First-principles data

Q: What does HSE06 give for tetragonal MnPtHfO6 (P4_2nm)?
A: The optical permittivity ε_opt is 6.56, the refractive index is 2.56, the birefringence is 0.180, the electronic zero-frequency reflectivity R(0) is 0.192 and the electronic dipole polarizability is 15.3 Å³ per formula unit.

Q: What does HSE06 give for tetragonal MnC4N6 (P4_2/mnm)?
A: The optical permittivity ε_opt is 2.58, the refractive index is 1.61, the birefringence is 0.425, the electronic zero-frequency reflectivity R(0) is 0.054 and the electronic dipole polarizability is 15.0 Å³ per formula unit.

Experimentally, Sr2TiO4 (I4/mmm) has an electronic permittivity of 4.5 (powder, infrared reflectivity fit).
Q: What does HSE06 give for monoclinic Sr2TiO4 (P2_1/c)?
A: The optical permittivity ε_opt is 3.31, the refractive index is 1.82, the birefringence is 0.046, the electronic zero-frequency reflectivity R(0) is 0.084 and the electronic dipole polarizability is 11.2 Å³ per formula unit.

Task: estimate the HSE06 result for Ca2GaTaO6 (P21/c).
Answer: optical permittivity ε_opt 3.97, refractive index 1.99, birefringence 0.014, electronic zero-frequency reflectivity R(0) 0.110 and electronic dipole polarizability 13.6 Å³ per formula unit

In experiments on CaO2 (I4/mmm), the refractive index is 1.895 (tetragonal, at 589 nm).
Task: estimate the r2SCAN result for CaO2 (I4/mmm) (remark: has imaginary modes).
Answer: optical permittivity ε_opt 3.20, refractive index 1.79, birefringence 0.054, electronic zero-frequency reflectivity R(0) 0.080, electronic dipole polarizability 3.63 Å³ per formula unit and highest polar LO phonon frequency 491 cm^-1

Q: What does HSE06 give for monoclinic LaNb3O9 (C2/m)?
A: The optical permittivity ε_opt is 4.94, the refractive index is 2.22, the birefringence is 0.063, the electronic zero-frequency reflectivity R(0) is 0.144 and the electronic dipole polarizability is 24.9 Å³ per formula unit.

Task: estimate the r2SCAN result for triclinic Sr2CrN3 (P-1).
Answer: optical permittivity ε_opt 6.24, ε_ion 9.33, refractive index 2.50, birefringence 0.421, electronic zero-frequency reflectivity R(0) 0.183 and electronic dipole polarizability 14.2 Å³ per formula unit

Task: estimate the HSE06 result for Mn2AlCr3Se8 (R-3m).
Answer: optical permittivity ε_opt 8.25, refractive index 2.87, birefringence 0.067, electronic zero-frequency reflectivity R(0) 0.234 and electronic dipole polarizability 51.2 Å³ per formula unit

Task: estimate the r2SCAN result for monoclinic Mg(HSeO3)2 (P2_1/c).
Answer: optical permittivity ε_opt 2.92, ε_ion 2.94, refractive index 1.71, birefringence 0.075, electronic zero-frequency reflectivity R(0) 0.068 and electronic dipole polarizability 12.4 Å³ per formula unit

Task: estimate the r2SCAN and HSE06 result for pyrochlore Sm2Tc2O7.
Answer: optical permittivity ε_opt 5.31, ε_ion 15.1, refractive index 2.31, birefringence 0.000, electronic zero-frequency reflectivity R(0) 0.156 and electronic dipole polarizability 19.6 Å³ per formula unit

Q: What does HSE06 give for monoclinic Bi2Ti4O11 (C2/m)?
A: The optical permittivity ε_opt is 5.62, the refractive index is 2.37, the birefringence is 0.168, the electronic zero-frequency reflectivity R(0) is 0.165 and the electronic dipole polarizability is 30.0 Å³ per formula unit.

Task: estimate the r2SCAN result for triclinic KSb2(PO4)(SO4)2 (P-1).
Answer: optical permittivity ε_opt 3.02, ε_ion 11.3, refractive index 1.74, birefringence 0.128, electronic zero-frequency reflectivity R(0) 0.072 and electronic dipole polarizability 24.7 Å³ per formula unit